Computed values

ZnSnO2 [P4mm] / SevenNet-0+D3(BJ) (machine-learned potential) (remark: doubtful: it relaxed to a cell whose proportions differ from the given one's by over 8%) / atomic volume 15 A^3/atom
Li3SbS4 [I-42m] / GGA-PBEsol / atomic volume 21 A^3/atom
Co3PdMn2 [P3m1] / MACE-MPA-0 (machine-learned potential) / atomic volume 12 A^3/atom
anatase-type tin(IV) oxide / GGA-PBE / atomic volume 15 A^3/atom; vs observed: SnO2 (P42/mnm): volume 11.91 Å³/atom (diffraction)
SrAg5 [P6/mmm] / PET-OMAD-S (machine-learned potential) / atomic volume 21 A^3/atom; vs observed: volume 21.47 Å³/atom (diffraction)
cubic perovskite PbSnO3 [Pm-3m], at 5 GPa / rVV10 / atomic volume 14 A^3/atom; vs observed: PbSnO3 (Fd-3m) at ambient pressure: volume 15.39 Å³/atom (diffraction)
MgCr2O4 [Cmc21] / GGA-PBE / atomic volume 10 A^3/atom; vs observed: MgCr2O4 (Fd-3m): volume 10.33 Å³/atom (diffraction)
In2GaP2As [I-4m2] / MACE-MPA-0 (machine-learned potential) / atomic volume 26 A^3/atom
ordered CdS0.5Se0.5 [P3m1], +2.25% biaxial strain in the (0001) plane / Stillinger-Weber (force field) / atomic volume 27 A^3/atom
palladinite (palladous oxide) / PET-OMat-S (machine-learned potential) / atomic volume 13 A^3/atom; vs observed: volume 12.23 Å³/atom (diffraction)
zirconium(IV) carbide [P6_3/mmc] / optB86b-vdW / atomic volume 15 A^3/atom; vs observed: ZrC (Fm-3m): volume 12.98 Å³/atom (298 K, diffraction)
delta-molybdenum mononitride [P6_3mc] / DFT-LDA / atomic volume 10 A^3/atom; vs observed: volume 10.01 Å³/atom (diffraction)
CuAlCr4S8 [F-43m], +2% uniaxial strain along [111] / GGA-PBE / atomic volume 18 A^3/atom
CuNbO3 [R-3c], at 6 GPa / GGA-PBEsol / atomic volume 11 A^3/atom; vs observed: CuNbO3 (C2/m) at ambient pressure: volume 13.54 Å³/atom (diffraction)
CuAuO2 [R-3m] / MACE-MPA-0 (machine-learned potential) / atomic volume 15 A^3/atom
InGaAlAs3 [P3m1] / PBEsol+D3 / atomic volume 24 A^3/atom
ordered Ba0.5Sr0.5TiO3 [P4mm], +0.8% biaxial strain in the (001) plane / PET-MAD-S 1.6+D3(BJ) (machine-learned potential) / atomic volume 12 A^3/atom
zinc-blende tin monocarbide [F-43m] / DFT-LDA / atomic volume 15 A^3/atom
layered perovskite SRO214, -1.5% biaxial strain in the (001) plane / GGA-PBEsol / atomic volume 13 A^3/atom; vs observed: unstrained Sr2RuO4 (I4/mmm): volume 13.56 Å³/atom (diffraction)
ordered Sn0.125Ge0.125Si0.75O2 [C2], -1% biaxial strain in the (010) plane / GGA-PBEsol / atomic volume 15 A^3/atom
Ag2PbGeTe4 [Ama2] / TPSS / atomic volume 31 A^3/atom
Heusler Co2MnGa, at 12 GPa / TPSS / atomic volume 11 A^3/atom
Ti3PtSi4 [Pm], -1.5% uniaxial strain along [001] / MACE-MPA-0 (machine-learned potential) / atomic volume 15 A^3/atom
Rb2Na2PBr [P4mm] / PET-MAD-S 1.6 (machine-learned potential) / atomic volume 33 A^3/atom
zinc tin nitride [Pmc2_1] / GGA-PBEsol / atomic volume 13 A^3/atom
ordered PtGe0.5Si0.5 [Pmc2_1], +0.75% biaxial strain in the (001) plane / GGA-PBE / atomic volume 16 A^3/atom
ordered AlAs0.5Sb0.5 [Cm], +0.8% biaxial strain in the (100) plane / GGA-PBEsol / atomic volume 26 A^3/atom
GeSiCSn [Cm], -0.75% biaxial strain in the (100) plane / GGA-PBE / atomic volume 19 A^3/atom
CdZn2 [P6/mmm] / revPBE / atomic volume 18 A^3/atom
anatase titanium(IV) oxide / GGA-PBEsol / atomic volume 11 A^3/atom; vs observed: volume 11.36 Å³/atom (diffraction)
MnFeNi6 [Fm-3m] / GGA-PBEsol / atomic volume 11 A^3/atom
aluminum orthoniobate [Cmmm] / SevenNet-l3i5 (machine-learned potential) / atomic volume 11 A^3/atom